Q: What does r²SCAN+rVV10 give for ordered ScSBr$_{0.5}$I$_{0.5}$ (space group #25)?
A: The theoretical E$_{g}$ is 2.15 eV.

Task: estimate the HSE12s result for Ba8Ir4AlGa3 (space group R3m).
Answer: theoretical E$_{g}$ 0.00 eV

Q: What does r²SCAN give for a (100)-oriented surface of Zn$_{3}$AuCa (space group #107) (4.1 Å thick)?
A: The theoretical E$_{g}$ is 0.00 eV.

Task: estimate the rVV10 result for a free-standing 2D crystal of TaZr$_{3}$Se$_{8}$ (space group #166) (2-layer-thick film).
Answer: theoretical E$_{g}$ 0.00 eV

Task: estimate the PBEsol+D3 result for a (11$\bar{2}$0)-oriented surface of Na$_{5}$HCl$_{4}$ (space group #166) (5.8 Å thick).
Answer: theoretical E$_{g}$ 3.10 eV

Q: What does HISS give for PbSbO$_{2}$I (space group #63)?
A: The theoretical E$_{g}$ is 2.85 eV.
As measured, PbSbO2I (alloy, I4/mmm) has a band gap of 2.48 eV (UV/Vis diffuse reflectance).

Task: estimate the GGA-PBEsol result for the (110) surface of HfZrAg2 (space group P4mm) (12.1 Å film).
Answer: theoretical E$_{g}$ 0.00 eV

Q: What does HSE give for a (010)-oriented surface of IrYGe (space group #62) (8.5 Å thick)?
A: The theoretical E$_{g}$ is 0.00 eV.

Q: What does GGA-PBEsol give for FeV$_{3}$N (space group #63)?
A: The theoretical E$_{g}$ is 0.00 eV.

Q: What does HSE give for the (100) surface of MgBeSn2As4 (space group I-4) (11.6 Å film)?
A: The theoretical E$_{g}$ is 1.24 eV.

Q: What does HSE give for MoV$_{4}$Ti (space group #65)?
A: The theoretical E$_{g}$ is 0.00 eV.

Q: What does mBEEF give for GaIn$_{4}$Mg$_{6}$Ba$_{6}$Ge (space group #189)?
A: The theoretical E$_{g}$ is 0.00 eV.